Crystal & Space group & Case & Method & Remark & Result & experiment \\
\hline
SiGe & Ama2, orthorhombic & - & GGA-PBEsol & - & lattice parameter along the a axis 3.932 angstrom; unit cell dimension b 11.10 angstrom; c 7.859 angstrom; crystallographic density D_x 3.900 g/cc; mean distance to the closest neighbouring atom 2.382 angstrom; d_min (non-H atoms only) 2.366 angstrom & - \\
ZrNb3 & Cmmm & (010) surface, 7.2 Å film & ADP (force field) & - & E_surf 1.25 J/m² & - \\
CdZnAl3GaO8 & R3m, rhombohedral & - & LDA & - & ΔH_f -2.73 eV/atom & - \\
Ga6P2AsSb3 & P3m1, trigonal & - & LDA & doubtful & calculated energy separation between the highest filled and lowest empty states 0.021 eV & - \\
(10-10) Li2SnF6 surface & P-31m, trigonal & film 17.5 angstroms in thickness & RPBE & - & conduction band minimum below the vacuum level 4.06 eV & - \\
Ge3Si & Cm, monoclinic & - & r²SCAN & - & lattice parameter along the a axis 14.73 angstrom; unit cell dimension b 3.952 angstrom; c 9.447 angstrom; crystallographic density D_x 4.638 g/cc; mean distance to the closest neighbouring atom 2.411 angstrom; cell angle beta (conventional cell) 106.0 deg & - \\
MgZnSiO4 & Imma, orthorhombic & Cu_Zn, 1/4 substitution & GGA-PBEsol & - & lattice parameter along the a axis 5.691 angstrom; unit cell dimension b 5.807 angstrom; c 8.082 angstrom; average bond length at the dopant site (6 nearest neighbors) 2.090 angstrom; ΔV_atom/V_atom -0.193 % & - \\
TaWS2Se2 & P3m1, trigonal & Br_Se (next to 3 W), 1/8 substitution & LDA & doubtful: it includes the strain energy of another functional's geometry & substitution energy 0.12 eV & - \\
WSSe & P-3m1, trigonal & atomically thin sheet, 3-layer-thick film & PBE+D3(BJ) & doubtful & conduction band minimum below the vacuum level 4.26 eV & - \\
lautite (CuAsS) & Pnma, orthorhombic & (010)-oriented surface, film 7.5 angstroms in thickness & GGA-PBEsol & - & density of states within about 0.2 eV of the Fermi energy 0.305 states/eV per atom & - \\
(11-20) InGa2PAs2 surface & P3m1, trigonal & film 8.1 angstroms in thickness & PW91 & - & VBM depth below vacuum 5.12 eV & - \\
Mo4SSe4Te3 & Pm, monoclinic & - & HSE & - & calculated band gap 1.11 eV & - \\
CuPt-ordered Ga2AsSb & - & Sn_Sb, Sn doping level: 25% & MS2 & - & density of states within about 0.4 eV of the Fermi energy 0.152 states/eV per atom & - \\
In2GaN3 & P3m1 & (11-20) surface, 6.8 Å film & PBE+D3(BJ) & - & VBM depth below vacuum 5.30 eV & - \\
CaCl2-type CaBr2 & Pnnm & (001) surface, 4.3 Å film & PBE+D3(BJ) & - & conduction band minimum below the vacuum level 2.32 eV & - \\
B1 SrSe & - & - & rev-vdW-DF2 & - & atomic volume 31.0 Å^3/atom & volume 30.23 Å³/atom (diffraction) \\